[HSE] NaCaLuH6 (space group P-6), -0.5% biaxial strain in the (0001) plane: calculated lowest direct band-gap energy E_dir = 4.793 eV
[rSCAN] monoclinic GeSi₃C₃Sn (space group #8), -0.5% equibiaxial strain in (010): calculated lowest direct band-gap energy E_dir = 0.342 eV
[HISS] tetragonal Lu₃O₄Br (space group #123): calculated lowest direct band-gap energy E_dir = 3.543 eV
[HISS] MgPb3Sn2Se6 (space group P3m1): calculated lowest direct band-gap energy E_dir = 0.484 eV, hole conductivity effective mass (directional harmonic mean) = 0.132 m₀
[PBE0+SOC] rhombohedral BN (boron nitride) (space group #160): calculated lowest direct band-gap energy E_dir = 9.767 eV [experiment: BN (hexagonal (layered), P63/mmc): smallest direct gap = 6.42 eV (film, 300 K, photocurrent excitation spectroscopy)]
[PBEsol+D3(BJ)] sphalerite-type cadmium(II) telluride, uniaxial strain ∥ [001]: +3%: calculated lowest direct band-gap energy E_dir = 0.675 eV [experiment: unstrained CdTe (sphalerite, F-43m): band gap = 1.5 eV (at Γ)]
[HSE] rhombohedral ordered Mg₀.₂Hg₀.₈Te (space group #160): calculated lowest direct band-gap energy E_dir = 0.291 eV
[HSE] KClF6 (space group R-3): calculated lowest direct band-gap energy E_dir = 4.488 eV
[evGW@r2SCAN] tetragonal InHCl (space group #139): calculated lowest direct band-gap energy E_dir = 5.575 eV
[HSE] GeSiO4 (space group P2221), on the lattice of SnSiO4: calculated lowest direct band-gap energy E_dir = 5.644 eV
[rVV10] monoclinic ordered Hf₀.₅Zr₀.₂₅Ti₀.₂₅SSe (space group #12): calculated lowest direct band-gap energy E_dir = 0.183 eV
[HISS] orthorhombic Mn₂GeSe₄ (space group #65) (remark: not the ground state; doubtful): calculated lowest direct band-gap energy E_dir = 1.197 eV
[TASK] delafossite YCuO₂ (space group #166), under +3% shear between [112̄0] and [11̄00]: calculated lowest direct band-gap energy E_dir = 3.572 eV
[HSE] alpha-zinc pyrovanadate, +2% equibiaxial strain in (001): calculated lowest direct band-gap energy E_dir = 4.218 eV
[HSE] BiInO3 (space group Pna21), +1.5% biaxial strain in the (010) plane, other dimensions held: calculated lowest direct band-gap energy E_dir = 4.321 eV
[DD-r2SCANH] YAgSn2S4 (space group P2/m), -2% uniaxial strain along [001]: calculated lowest direct band-gap energy E_dir = 1.352 eV